ZnFeCr4S8 in No. 216
functional: r²SCAN
remark: not the ground state
magnetic moment: 1.14 μB per atom

GaAlN2 in P3m1, +1.5% biaxial strain in the (10-10) plane
functional: LAK
calculated min. direct gap: 3.201 eV

PtGe2 in No. 64
functional: GGA-PBEsol
density of states within about 0.4 eV of the Fermi energy: 0.313 states/eV per atom

hexagonal WSi2 in No. 180, biaxial ε∥ = -1.2%, (0001) plane
functional: PET-OMat-S (machine-learned potential)
E_strain: 4.516 meV atom⁻¹
avg. in-plane stress (+ = tension): -4.538 GPa

MoNbN2 in No. 187, +1.6% uniaxial deformation along [0001]
functional: PET-OMat-S (machine-learned potential)
E_strain: 3.134 meV atom⁻¹
stress along the uniaxial loading direction (positive for tension): 5.930 GPa

cuprite Cu2O, -1% uniaxial deformation along [110]
functional: rigid-ion Morse (force field)
E_strain: -0.449 meV atom⁻¹
stress along the uniaxial loading direction (positive for tension): 0.985 GPa

marcasite-type RuSb2 in No. 58
functional: HSE
calculated bandgap energy: 0.51 eV
measured: band gap = 0.29 eV (marcasite, single crystal, electrical resistivity)

RuIr4Co3 in No. 3, +2.25% shear, axes [001] and [010]
functional: GGA-PBEsol
average nearest-neighbor distance: 2.586 Å
minimum distance from Ir to its nearest neighbors: 2.576 Å
longest center-to-vertex distance in the Ir coordination polyhedron: 2.684 Å